Computed values

| formula | space group | system | theory | remark | result | experiment |
|---|---|---|---|---|---|---|
| δ-TiH2 | - | (111) surface, 23.0-Å-thick slab | PBEsol | doubtful: it includes the strain energy of another functional's geometry | surface formation energy 1.58 J/m2 | - |
| Al2B3P5 | Cm | Ge substituting for B (site 3 of 3), 1 in 9 | PBEsol | - | substitution energy 0.96 eV | - |
| GeSi2N4 | P21/m | Sb atom occupying a Ge lattice site (SbGe), on 1 of 4 sublattice sites | PBEsol | - | net magnetic moment of the simulation cell (spin only) 0.962 μ_B; largest local magnetic moment (spin contribution) 0.166 μ_B | - |
| ordered In0.25Ga0.25Al0.5Sb | I-42m | neutral Ga-on-Al antisite defect (GaAl), 32-atom supercell, elemental reference states | SCAN | doubtful: it includes the strain energy of another functional's geometry | defect formation energy 0.16 eV | - |
| La3Ca5Sr6 | Pm | - | PBEsol | - | heat of formation 0.12 eV per atom | - |
| Ga2AlAsSb2 | P3m1 | neutral Al vacancy, 24-atom cell, from the pure elements | LDA | doubtful: it includes the strain energy of another functional's geometry | defect formation energy 2.37 eV | - |
| CuCd3Th8 | P422 | - | PBEsol | - | aggregate compressional wave velocity V_P 3.154 km/s; S-wave velocity of the polycrystalline material 1.583 km/s; Debye characteristic temperature from elastic data 175.5 K | - |
| η-AuSn4 | Ccce | - | PBEsol | - | a 6.488 Å; b-axis length 11.77 Å; unit cell dimension c 6.523 Å; crystallographic density D_x 8.958 g/cm^3; ⟨d_NN⟩ 2.862 Å; closest atom–atom distance 2.862 Å | a = 6.547, b = 11.757, c = 6.496 Å (X-ray diffraction, on the paper's own axes); AuSn4 (η, PtSn4 type, Aea2): density = 9.2 g/cm³ |
| Ta5NbN3 | Cm | - | r²SCAN | - | DOS near E_F (about ±0.4 eV) 0.346 states/eV per atom | - |
| wurtzite InP | P63mc | (10-10) surface, 7.3 Å film | PBE | - | IP 5.22 eV | InP (F-43m): ionisation energy = 5.7 eV (sum of gap and electron affinity) |
| SnO | Pmn21 | two-dimensional structure, 3 layers thick | rev-vdW-DF2 | - | conduction band minimum below the vacuum level 3.40 eV | SnO (P4/nmm): electron affinity = 3.8 eV (printed film about 4 nm thick, UPS) |
| calcite-type gallium borate | - | zinc incorporated on the boron sublattice, site fraction 1/8 | r²SCAN+rVV10 | - | net magnetic moment of the simulation cell (spin only) 1 μ_B; largest local magnetic moment (spin contribution) 0.190 μ_B | - |
| ordered PbS0.5Se0.5 | R-3m | (11-20) surface, 8.5-Å-thick slab | r²SCAN | - | IP 4.80 eV | - |
| Si2CGe | R3m | (11-20) surface, 8.5 Å film | PBEsol | - | surface formation energy 0.55 J/m2 | - |
| B2 CoFe | Pm-3m | (110) surface, 7.9 Å film | LDA | - | work function Φ 4.97 eV | - |
| fergusonite NbYO4 | C2/c | (010) surface, 10.9-Å-thick slab | PBEsol | - | surface formation energy 1.30 J/m2 | - |
| NiMoP | P-62m | - | PBEsol | - | DOS near E_F (about ±0.4 eV) 0.654 states/eV per atom | - |
| Ba2PCl | R-3m | (11-20) surface, 4.6-Å-thick slab | PBE | - | conduction band minimum below the vacuum level 0.51 eV | - |
| ε-InSe | P-6m2 | sheet, 2 layers | LDA | - | electron band mass 0.14 m_0 | - |
| Sn2Zn3Pt3 | Pmm2 | - | optB88-vdW | - | heat of formation -0.17 eV per atom | - |
| Si5C | P-6m2 | Ga substituting for Si (site 3 of 5), 1 in 30 | r²SCAN | - | DOS near E_F (about ±0.4 eV) 0.093 states/eV per atom | - |
| BPC2 | - | slab cut parallel to the (110) plane, film thickness ca. 11 Å, Miller indices {112} referred to the underlying tetragonal lattice | LDA | - | calculated bandgap energy 0.40 eV | - |
| BN | - | two-dimensional structure | PBEsol | - | in-plane ⟨Y_2D⟩ 276.9 N/m | - |
| MoNbTe4 | P-6m2 | W substituting for Mo, 1 in 4 | LDA | - | DOS near E_F (about ±0.4 eV) 0.450 states/eV per atom | - |